B3LYP run on rock-salt MgS [Fm-3m, No. 225] finished: theoretical band gap = 4.16 eV
PBE0 run on UO [Fm-3m] finished: volume = 14.6 Å³/atom; vs measured: volume = 14.89 Å³/atom (diffraction)
r²SCAN, Reuss's bound, as under hydrostatic pressure run on CeRhAs [Pnma, No. 62] finished: bulk modulus = 98 GPa; vs measured: bulk modulus = 70 GPa (250 K, synchrotron powder XRD in a diamond anvil cell to 2.5 GPa)
rVV10 run on α-Ce3Al finished: lattice constant a = 6.814 Å, lattice constant c = 5.309 Å; vs measured: a = 7.04, c = 5.45 Å (hexagonal)
RPBE run on tetragonal Mn2Sb [P4/nmm] finished: formation energy = -0.01 eV/atom; vs measured: formation enthalpy = -27 kJ/mol (give or take 0.015, at 298 K, by direct synthesis calorimetry)
r²SCAN+D3 run on Co3Al2Si3O12 garnet (remark: D3 may have made this false) finished: isotropic shear modulus = 97.5 GPa, isotropic Young's modulus = 250 GPa, isotropic Poisson's ratio = 0.283, elastic constant C11 = 327 GPa, elastic constant C12 = 125 GPa, elastic constant C13 = 125 GPa
r²SCANh run on HoCoO3 [Pnma], on the r2SCAN+U structure (remark: 4f levels left out) finished: theoretical least direct gap = 2.51 eV
r²SCAN+D3 run on HoPO4 [I41/amd, No. 141] finished: isotropic shear modulus = 71.4 GPa, isotropic Young's modulus = 187 GPa, isotropic Poisson's ratio = 0.310, elastic constant C11 = 311 GPa, elastic constant C12 = 33.5 GPa, elastic constant C13 = 106 GPa; vs measured: Young's modulus = 170 GPa (polycrystal, 98% dense), Poisson's ratio = 0.299 (polycrystal, 98% dense)
BEEF-vdW run on NaBaP3O9 [P212121, No. 19] finished: lattice constant a = 5.861 Å, lattice constant b = 11.303 Å, lattice constant c = 12.487 Å; vs measured: a = 5.785, b = 11.055, c = 12.278 Å (diffraction, on the paper's own axes)
RPBE run on CsCdInTe3 [C2/c, No. 15] finished: formation energy = -0.69 eV/atom
r²SCANh run on CsCl-type CsBr [Pm-3m] finished: elastic constant C33 = 30.8 GPa, elastic constant C44 = 8.2 GPa, elastic constant C66 = 8.2 GPa; vs measured: C44 = 7.49 GPa
revPBE run on triclinic Ag2Mo2O7 (remark: it relaxed far from the starting structure) finished: lattice constant a = 7.126 Å, lattice constant b = 11.329 Å, lattice constant c = 9.250 Å, cell angle α = 104.36 degrees, cell angle β = 94.36 degrees, cell angle γ = 117.01 degrees; vs measured: a = 6.095, b = 7.501, c = 7.681 Å (single crystal, single-crystal XRD, on the paper's own axes)